Y2InCu3O6 (space group C2/m, monoclinic) by r²SCAN → theoretical density 5.413 g/cm3, mean distance to the closest neighbouring atom 1.923 Å, cell parameter a 6.001 Å, lattice parameter b 10.39 Å, length of lattice vector c 6.042 Å, ∠(a, c) of the conventional cell 109.4 degrees
ZrNbSn2Sb2 (space group P4mm, tetragonal) by HSE12 → computed bandgap energy 0.00 eV
BaCa3Se4 (space group P4/mmm, tetragonal), at 8 GPa by r²SCAN → wavenumber of the lowest-lying optical phonon at the Brillouin zone centre (negative if imaginary) 44.51 cm-1, mean electronic dielectric constant ε_∞ 5.367, isotropically averaged refractive index n(λ → ∞) 2.317, linear birefringence (e-ray index minus o-ray index) 0.002
Hg6S5Se (space group P31m, trigonal) by PBEsol → formation energy from the elements -0.20 eV per atom
TaNb2Mo3 (space group Cmmm) by HSEsol → computed bandgap energy 0.00 eV
Nb5Fe (space group P4/mmm, tetragonal), -0.8% biaxial strain parallel to (001) by PBEsol (remark: without LO-TO splitting) → highest optical phonon frequency at Γ 252 cm-1
β-TaNO (space group P21/c), +2% biaxial strain in the (001) plane by r2SCAN+D3(BJ)-ATM → mean electronic dielectric constant ε_∞ 7.890, isotropically averaged refractive index n(λ → ∞) 2.809
PdAl4Si (space group I41/amd, tetragonal) by SevenNet-0 (machine-learned potential) → single-crystal elastic constant C44 24.86 GPa, Poisson's ratio (Voigt–Reuss–Hill average) 0.407, longitudinal wave speed c_L in a polycrystal 5.771 km s⁻¹, S-wave velocity of the polycrystalline material 2.289 km s⁻¹, Debye temperature derived from elastic moduli 296.0 K
CsK2ScP2O8 (space group P-3m1) by HSE06 → atomic volume 14.9 Å³ per atom; vs expt.: volume 14.72 Å³/atom (293 K, diffraction)
RbLiGa2S4 (space group I-4, tetragonal), +3% biaxial strain parallel to (100) by PET-OMAD-S (machine-learned potential) → atomic volume 24.1 Å³ per atom
HfAuGa (space group F-43m, cubic) by TM → formation energy from the elements -0.42 eV per atom
beta-Sn (space group I41/amd, tetragonal), +1% axial strain along [001] at fixed cross-section by HSE06 → computed bandgap energy 0.00 eV; vs expt.: unstrained Sn (I41/amd): band gap 0 eV (a metal, no gap)
AlAsO4 (space group I41md, tetragonal) by r²SCAN → CBM effective mass 0.33 m_e
ZrHf2S2Se4 (space group P3m1, trigonal) by r2SCAN+D3(BJ) → CBM effective mass 0.63 m_e
ZrNbAl4 (space group F-43m, cubic), +1% biaxial strain parallel to (001) by HSE06 → wavenumber of the lowest-lying optical phonon at the Brillouin zone centre (negative if imaginary) 131.6 cm-1
K2Na2SeTe (space group P4mm, tetragonal) by r2SCAN+D3(BJ) → atomic volume 30.9 Å³ per atom
Sr2SnO4 (space group Cmce, orthorhombic), at 10 GPa by HSE06 → computed E_g^dir 5.482 eV; vs expt.: Sr2SnO4 (Cmce) at ambient pressure: optical gap 4.6 eV (roughly, at an unstated temperature, by optical absorption)
CdZn4O5 (space group R3m, rhombohedral), +1% biaxial strain parallel to (0001) by r²SCAN → atomic volume 12.7 Å³ per atom
ZnCd4S2Se3 (space group R3m, rhombohedral), -2% biaxial strain parallel to (0001) by r2SCAN+rVV10 → atomic volume 25.2 Å³ per atom
ZrTiVS6 (space group P3m1) by LDA → DOS near E_F (about ±0.2 eV) 0.270 states/eV per atom, spin polarisation in the vicinity of the Fermi level 55.37 %, largest local spin magnetic moment μ_spin 0.982 μ_B
TaWCo6 (space group P4/mmm, tetragonal) by HSE12s+SOC → DOS near E_F (about ±0.2 eV) 0.578 states/eV per atom
BeCuF4 (space group P21/c) by PBEsol (remark: without LO-TO splitting) → highest optical phonon frequency at Γ 676 cm-1
NaBa4B3N6 (space group Im-3m, cubic) by r²SCAN → cell parameter a 7.909 Å, theoretical density 4.623 g/cm3, mean distance to the closest neighbouring atom 1.872 Å; vs expt.: a = 7.917 Å (X-ray diffraction), density 4.61 g/cm³ (cubic, calculated from X-ray cell)
Pb3ZnSe3Te (space group R3m, rhombohedral), same cell size and shape as Pb3CdSe3Te by HSE06 (remark: without LO-TO splitting) → highest optical phonon frequency at Γ 150 cm-1